Calculated properties

orthorhombic CrHf₅ (space group Cmmm) by DFT (r2SCAN) -> atomic volume 20.3 Å^3/atom
C6H11AuCl2S3 (space group P212121), +1% uniaxial strain along [001] by r²SCAN+D3(BJ)-ATM -> atomic volume 12.3 Å^3/atom; vs measured: unstrained C6H11AuCl2S3 (P212121): volume 12.47 Å³/atom (173 K, diffraction)